* Ba₂MnAlN₃ (space group P-1, No. 2): r2SCAN calculated band gap 0.7 eV
* FeScTaO₅ (space group P2₁/c, No. 14): r²SCAN+U calculated band gap 2.2 eV
* PtSnS₂ (space group Pc, No. 7): r²SCAN+rVV10 calculated band gap 0.8 eV
* luzonite-type In₀.₂₅Ga₀.₇₅P (space group P-43m, No. 215): HSE06 calculated band gap 2.0 eV
* BiAsS3 (space group Pnma): r²SCAN+rVV10 calculated band gap 1.1 eV
* ZnTe₂O₃F₄ (space group Pmn2₁, No. 31): HSE06+D3 calculated band gap 5.0 eV
* TiCr4B10 (space group P-6m2): HSE06 calculated band gap 0.0 eV
* ordered Ba₀.₅Ca₀.₅SnSb₂ (space group Cm, No. 8): r2SCAN calculated band gap 0.0 eV
* CsBeVS3 (space group Cmcm): HSE06 calculated band gap 2.1 eV
* FeGaN₂ (space group I-42d, No. 122): HSE06 calculated band gap 3.1 eV
* Pb₂Ni₂O₇ (space group Fd-3m, No. 227), no spin: r2SCAN calculated band gap 0.0 eV
* BeAl₂O₄ (space group Pnma, No. 62): r²SCAN+rVV10 calculated band gap 7.4 eV [observed: band gap = 9.0 eV (single crystal, 300 K, estimate from VUV reflection and luminescence excitation spectra)]
* Ba₂NiC₂ (space group P-3m1, No. 164): r2SCAN calculated band gap 0.0 eV
* Ti₃NbCo₈Al₄ (space group Pm-3m, No. 221): PBEsol calculated band gap 0.0 eV
* TiRu₂ (space group Cmcm, No. 63): r2SCAN calculated band gap 0.0 eV
* ThIr₃B₂ (space group P6/mmm, No. 191): r2SCAN calculated band gap 0.0 eV [observed: band gap = 0 eV (a metal, no gap)]
* Ba₂HfNbTe₆ (space group P-1, No. 2): r2SCAN calculated band gap 0.6 eV
* ordered TlSe₀.₅S₀.₅ (space group P4/mbm, No. 127): HSE06+D3 calculated band gap 0.7 eV
* α′-Ga₂S₃ (space group Cc, No. 9), no spin: r²SCAN+rVV10 calculated band gap 2.5 eV [observed: Ga2S3 (Cc): band gap = 3.4 eV]
* Mn₂Si (space group F-43m, No. 216): r2SCAN calculated band gap 0.0 eV
* Cu₂SiO₃ (space group P1, No. 1): r2SCAN calculated band gap 0.2 eV
* Mg₂Sc₂Se₅ (space group C2/m, No. 12): r²SCAN+rVV10 calculated band gap 1.3 eV
* guanajuatite (Bi₂Se₃), no spin: r²SCAN+rVV10 calculated band gap 1.3 eV [observed: Bi2Se3 (R-3m): band gap = 0.3 eV (298 K)]
* CaPtW₃O₁₂ (space group R-3, No. 148), start: HSE06: GW (G0W0@HSE06) calculated band gap 5.0 eV
* LiAsF₆ (space group R-3, No. 148): HSE06 calculated band gap 8.4 eV
* ZnSnMo₂O₆ (space group R3, No. 146): r²SCAN+U calculated band gap 1.8 eV
* TlCu₃Ti₂Te₅ (space group Cmcm, No. 63): r2SCAN calculated band gap 0.0 eV
* AlCrO4F (space group Pnnm): r²SCAN+rVV10 calculated band gap 2.6 eV
* MgCrN₂ (space group R-3m, No. 166): HSE06 calculated band gap 0.2 eV
* MgZr(SO₄)₃ (space group R3c, No. 161): r2SCAN calculated band gap 4.8 eV
* ordered BaTe₀.₅Se₀.₅ (space group R-3m, No. 166): r²SCAN+rVV10 calculated band gap 2.0 eV
* HfSn3 (space group Cmmm): r2SCAN calculated band gap 0.0 eV